Simulation summary

SevenNet-l3i5+D3(BJ) (machine-learned potential) run on rhombohedral GdFClI [R3m] finished: volume = 25.0 Å^3/atom
r2SCAN meta-GGA run on Ti2Pt2InSb [I-42d] finished: volume = 19.8 Å^3/atom
vdW-DF-cx run on tetragonal CdHg2Zn2Se5 [I-4m2] finished: volume = 26.2 Å^3/atom
HSE06 hybrid DFT run on monoclinic CaAg2 [C2/m] finished: volume = 23.9 Å^3/atom [observed: CaAg2 (Imma): volume 23.05 Å³/atom (diffraction)]
PET-OMat-S (machine-learned potential) run on orthorhombic FeMn3B2 [Fmm2] finished: volume = 8.8 Å^3/atom
r2SCAN meta-GGA run on tetragonal Hf2PdAu3 [P4mm] finished: volume = 17.9 Å^3/atom
PET-OMat-S (machine-learned potential) run on tetragonal Pd4Se [P-421c], -3% (001) biaxial strain finished: volume = 16.0 Å^3/atom
r2SCAN meta-GGA run on Hf3Si3N8 [R-3m] finished: volume = 10.7 Å^3/atom
PET-MAD-S 1.6+D3(BJ) (machine-learned potential) run on Y4Se3SCl4 [Fmm2] finished: volume = 28.2 Å^3/atom
AM05 run on orthorhombic Cs3KH4 [Cmmm] finished: volume = 30.4 Å^3/atom
r²SCAN+rVV10 run on tetragonal TiRh2Al3 [P4/mmm], -0.75% (001) biaxial strain finished: volume = 14.0 Å^3/atom
HSE06 hybrid DFT run on YNiGe2 [R-3m] finished: volume = 17.6 Å^3/atom
vdW-DF2 run on tetragonal AsGaO2S [P4mm] finished: volume = 15.9 Å^3/atom
rev-vdW-DF2 run on hexagonal ZrSSe [P63mc] finished: volume = 24.3 Å^3/atom
HSE12s run on RbTlI2O6 [Pm] finished: volume = 18.9 Å^3/atom
HSE06 hybrid DFT run on orthorhombic NbW3 [Immm], at a pressure of 2 GPa finished: volume = 16.1 Å^3/atom
DFT (PBEsol) run on orthorhombic PbSi7 [Cmm2] finished: volume = 23.3 Å^3/atom
vdW-DF2 run on hexagonal Zr3C2Si [P63/mmc] finished: volume = 16.1 Å^3/atom
GFN1-xTB (tight binding) run on orthorhombic In2Ga4AlP7 [Imm2], uniaxially strained by +2% along [100] finished: volume = 23.3 Å^3/atom
DFT-LDA run on antiperovskite Co3ZnC finished: volume = 9.8 Å^3/atom
DFT (PBEsol) run on rhombohedral Pb2CdSnTe4 [R-3m] finished: volume = 31.1 Å^3/atom
vdW-DF2 run on monoclinic Nb2CSTe [Cm] finished: volume = 19.6 Å^3/atom
r2SCAN meta-GGA run on tetragonal VMo [P4/nmm], SL with (m, n) = (4, 4) finished: volume = 14.5 Å^3/atom
r2SCAN meta-GGA run on orthorhombic Ti3TaNi2 [Fmm2] finished: volume = 14.8 Å^3/atom